First-principles data

Calculations on Mo4W5Nb (101) (space group P4/mmm) (slab thickness = 12.4 Å) with HSE06 (remark: doubtful: it includes the strain energy of another functional's geometry) yield a surface energy of 3.99 J/m². Experiment gives SnZnBa (P63/mmc) a = 4.699, c = 9.843 Å (diffraction). Calculations on SnZnBa (space group P63/mmc) with r2SCAN yield a lattice constant a of 4.692 Å, a lattice constant c of 9.982 Å, a density of 5.610 g/cm³, a mean distance to the nearest neighbour of 3.033 Å and a shortest distance between two atoms of 2.709 Å. Calculations on CoHfSi2 (001) (space group Cmcm) (slab thickness = 7.8 Å) with PBEsol yield a density of states within about 0.2 eV of the Fermi level of 0.533 states/eV per atom. Calculations on InCuCa (space group P-62m) with r2SCAN yield a formation energy of -0.34 eV per atom. Calculations on a slab model of the (100) surface of Ni2Pt4Co3 (~8 Å thick, indexed on the ordered crystal's axes, outermost Pt replaced by Cu) with PBEsol yield a density of states within about 0.2 eV of the Fermi level of 1.100 states/eV per atom, a spin polarisation near the Fermi level of -60.14 % and a largest spin moment on one atom of 2.025 μB. Measurements on undoped TaYO4 (C2/c) find a band gap of 5.0 eV (transmittance). Calculations on C_O (3-fold site) in M-TaYO4 (12.5% C doping) with HSE06 yield a computed widest gap near the Fermi level of 2.150 eV, a computed gap between filled and empty levels of 2.150 eV and a net spin moment of the cell of 2 μB. Calculations on Ga2CuAuLa (110) (space group P4/nmm) (slab thickness = 6.5 Å) with r²SCAN+rVV10 yield a work function of 3.89 eV. With PBEsol, we obtain for AlMoTi2 (space group P4/mmm) an elastic Debye temperature of 435.3 K. Calculations on Vac_Al[0] in AlZn2Pt (space group P63/mmc) (32-atom host supercell) with MN12-L yield a density of states within about 0.4 eV of the Fermi level of 0.262 states/eV per atom. Calculations on Zn3Sr2O5 (space group Immm) with r2SCAN yield a lattice constant a of 3.361 Å, a lattice constant b of 4.200 Å and a lattice constant c of 18.30 Å. With PBEsol, we obtain for Ge_Te in B8 MgTe (1 in every 24 substituted) a net spin moment of the cell of 2 μB and a largest spin moment on one atom of 0.634 μB. Calculations on Ag6AsPS6 (space group R3) with MACE-MPA-0 (machine-learned potential) (remark: doubtful: it relaxed to a cell whose proportions differ from the given one's by over 8%) yield a bulk modulus of 28 GPa. Calculations on Ca3In12Sn (space group P4/mmm) with r²SCAN+SOC yield a density of states within about 0.4 eV of the Fermi level of 0.456 states/eV per atom. With r2SCAN, we obtain for W_Ta (site 1 of 3) in a sheet of Ta5S8 (1 in every 10 substituted) a substitution energy of 1.46 eV. In experiments on U2AsN2 (P-3m1), the ordered moment is 1.3 μB (for U, 4.2 K). With r2SCAN, we obtain for U2AsN2 (space group P-3m1) a density of states within about 0.4 eV of the Fermi level of 0.810 states/eV per atom, a spin polarisation near the Fermi level of 91.48 % and a largest spin moment on one atom of 1.559 μB. With TPSSh, we obtain for Vac_Te[0] (site 1 of 3) in Hg6SSe2Te3 (space group P1) (36-atom host supercell) a computed widest gap near the Fermi level of 0.577 eV and a computed gap between filled and empty levels of 0.577 eV.